Calculated properties

Task: estimate the r2SCAN result for β-BBO (BBO).
Answer: volume 13.8 Å³/atom
In experiments on it, the volume is 13.75 Å³/atom (98 K, diffraction).

Q: What does HSE06 give for TaMoW2Co8 [#156]?
A: The volume is 11.8 Å³/atom.

Task: estimate the PET-OMat-S (machine-learned potential) result for Ru2Ir9Co [#123] (-2.4% (001) biaxial strain).
Answer: volume 13.7 Å³/atom

Task: estimate the r2SCAN-L result for ordered Y3Sc0.5Al0.5N4 [#10].
Answer: volume 13.4 Å³/atom

Q: What does PBEsol give for Ba4O3 [#166] (pressure: 4 GPa)?
A: The volume is 23.2 Å³/atom.

Task: estimate the r2SCAN result for CrCu7 [#225].
Answer: volume 12.0 Å³/atom

Q: What does PBEsol give for YRu4Si6 [#121] (uniaxial strain ε = -1.5% along [110])?
A: The volume is 15.8 Å³/atom.

Task: estimate the SevenNet-l3i5 (machine-learned potential) result for TlZn2I5 [#5].
Answer: volume 45.7 Å³/atom

Task: estimate the r2SCAN result for Pb6SSeTe4 [#8] (-3% (100) biaxial strain).
Answer: volume 31.4 Å³/atom

Q: What does PBEsol give for CrPd5Cu2 [#139] (remark: not the ground state)?
A: The volume is 13.6 Å³/atom.

Q: What does PBEsol give for Ti2Rh [#139] (uniaxial strain ε = -3% along [001])?
A: The volume is 14.7 Å³/atom.

Q: What does MACE-MPA-0 (machine-learned potential) give for ordered Ga2S0.5Te2.5 [#12]?
A: The volume is 26.3 Å³/atom.

Task: estimate the PBEsol result for MnFeSn [#62].
Answer: volume 14.5 Å³/atom

Task: estimate the MACE-MPA-0 (machine-learned potential) result for Al2B3N5 [#119].
Answer: volume 7.7 Å³/atom

Task: estimate the LDA result for CSe2 [P42/mnm] (at 0.5 GPa).
Answer: volume 25.6 Å³/atom

Task: estimate the r2SCAN result for Mn6GaSn [#123] (remark: not the ground state; doubtful).
Answer: volume 15.5 Å³/atom